DFT results

crystal & space group & system & method & result & measured \\
\hline
NbSe2 & - & sheet, +3% uniaxial strain along a shortest lattice vector, other dimensions held & r2SCAN meta-GGA & E_vac − E_F 5.06 eV & - \\
HfSn3Se6S2 & - & isolated sheet, in-plane strain: +1.5%, biaxial & DFT (PBEsol) & strain-induced change in total energy 3.864 meV atom⁻¹; average in-plane stress (tensile positive) 1.084 N/m & - \\
calcium cadmium oxide CaCdO2 & P4/mmm, #123 & - & DFT (PBEsol) & calculated bandgap energy 0.35 eV & Cd0.5Ca0.5O (alloy, Fm-3m): optical gap 2.83 eV \\
SnGeSiTe6 & Cc, #9 & - & DFT (PBE) & average volume per atom 33.6 A^3/atom & - \\